DFT results

(H3O)Cl·H2O (P1) was studied in optB86b-vdW, where its calculated bandgap energy equals 4.80 eV. the rubidium thorium bromide Rb2ThBr6 (I4/m) was studied in r²SCAN+rVV10, where its calculated bandgap energy equals 4.56 eV. Within r²SCANh, the strontium yttrium tantalum oxide Sr2YTaO6 (R-3) is found to have a calculated bandgap energy of 5.27 eV. When Sr2YTaO6 (P21/c) is measured, the optical gap is 4.7 eV (at room temperature, from the onset of optical absorption). Within HSE, the cesium molybdenum arsenide Cs2Mo3As3 (P-6m2) is found to have a calculated bandgap energy of 0.00 eV. Within r²SCANh, ordered Mg0.5Cd0.5Se (Pmc21) is found to have a calculated bandgap energy of 2.68 eV. Within HSEsol, the thallium tantalum sulfide Tl3TaS4 (P-43m) is found to have a calculated bandgap energy of 4.13 eV. In the lab, Tl3TaS4 (I-43m) shows a band gap of 2.7 eV (optical absorption edge). Within HSE, Ba2Si2O5Cl2 (R32) is found to have a calculated bandgap energy of 6.42 eV. Within r²SCAN, the magnesium beryllium hydride MgBe3H8 (P-4) is found to have a calculated bandgap energy of 4.97 eV. tellurite (TeO2) was studied in r²SCAN, where its calculated bandgap energy equals 2.70 eV. As measured, it has an optical gap of 3.7 eV (optical absorption). NdMg2Pt3In3 (Amm2) was studied in r²SCAN (remark: 4f levels left out), where its calculated bandgap energy equals 0.00 eV. Within r²SCAN+rVV10, the zirconium sulfide ZrS3 (P21/m) is found to have a calculated bandgap energy of 1.44 eV. Experiment gives it a band gap of 1.91 eV. Within r²SCAN, the titanium niobium osmium boride TiNbOsB2 (Pnnm) is found to have a calculated bandgap energy of 0.00 eV.